skutterudite NiP3 by r²SCAN → volume per atom 15 Å3/atom [experiment: volume = 14.92 Å³/atom (diffraction)]
Zn3TeSe2 in P3m1 by r²SCAN → volume per atom 25 Å3/atom
Pd3As2P4 in Pbca by r²SCAN → volume per atom 18 Å3/atom
KZn7Pd7VF48 in P1 by r2SCAN0 → volume per atom 12 Å3/atom
TiV2O7 in C2/m by r²SCAN → volume per atom 12 Å3/atom
Li18Cd11In2Sn9S39 in P1 by r²SCAN → volume per atom 23 Å3/atom
PtSnI6 in R-3 by r2SCAN+rVV10 → volume per atom 36 Å3/atom
Be2TeSe in P4_12_12 by r2SCAN+rVV10 → volume per atom 21 Å3/atom
LiScO2 in P6_3/mmc by HSE → volume per atom 12 Å3/atom
Ni2SnTe2Se in P2_1 by r²SCAN → volume per atom 20 Å3/atom
Mg3BeTe4 in Pmn2_1 by r²SCAN → volume per atom 31 Å3/atom
NaSrHO in Amm2 by r²SCAN → volume per atom 16 Å3/atom
Cu2Ti8Se16I in R3m by r2SCAN+rVV10 → volume per atom 25 Å3/atom
HfTi4Re3Cd2 in P4mm by r2SCAN+rVV10 → volume per atom 17 Å3/atom
Sr2Cu2CdTiS6 in P2_1/c by r²SCAN → volume per atom 20 Å3/atom
Pm2Zr2O7 in Ama2 by r²SCAN → volume per atom 14 Å3/atom
Ca6Bi2S9 in P-31m by r2SCAN+rVV10 → volume per atom 24 Å3/atom
CsAuTeS2 in C2/m by r2SCAN+rVV10 → volume per atom 31 Å3/atom
Zr3Co2CuSn3 in Imm2 by r²SCAN → volume per atom 19 Å3/atom
SrYScO4 in Pnma by r²SCAN → volume per atom 13 Å3/atom
V9N4 in R-3m by r²SCAN → volume per atom 11 Å3/atom
CuHgAlSe3 in C222_1 by r2SCAN+rVV10 → volume per atom 24 Å3/atom
Sc2Hf2GaC3 in R-3m by r²SCAN → volume per atom 15 Å3/atom
CuTi8Sn7F48 in P4/m by r²SCAN → volume per atom 18 Å3/atom